When SrCu2 (P6/mmm) is calculated with SevenNet-0 (machine-learned potential) (remark: without LO-TO splitting), the ω_max(Γ) is 170 cm-1.
When hexagonal Al3Ca3Ge2Zn (P-62m) is calculated with PET-OMat-S (machine-learned potential), the bulk modulus is 54 GPa.
When tetragonal SiYZn (I41md) is calculated with HSE (remark: without LO-TO splitting), the ω_max(Γ) is 364 cm-1.
We ran GGA-PBEsol on InMnP (P4/nmm) and found that its DOS near E_F (about ±0.2 eV) is 0.875 states/eV per atom.
We ran HSE03+SOC on orthorhombic Ir2RuW (Ama2) (remark: doubtful) and found that its DOS near E_F (about ±0.2 eV) is 0.336 states/eV per atom.
We ran HSE on cubic AsRhTi (F-43m) (+2% uniaxial strain along [111]) and found that its mean atomic volume is 16.6 Å^3/atom. Measurements on unstrained AsRhTi (Pnma) find a volume of 14.88 Å³/atom (diffraction).
We ran GGA-PBEsol on tetragonal ScZnZr2 (P4mm) (on the lattice of MgScZr2) and found that its intrinsic resistivity at 300 K is 91.0 micro-ohm cm.
When orthorhombic GaIn3P4 (Pmm2) is calculated with HISS+SOC, the computed band gap is 1.92 eV. In the lab, In0.75Ga0.25P (P63mc) shows a band gap of 1.6 eV (nanostructure, 10 K, photoluminescence assigned to band-to-band emission).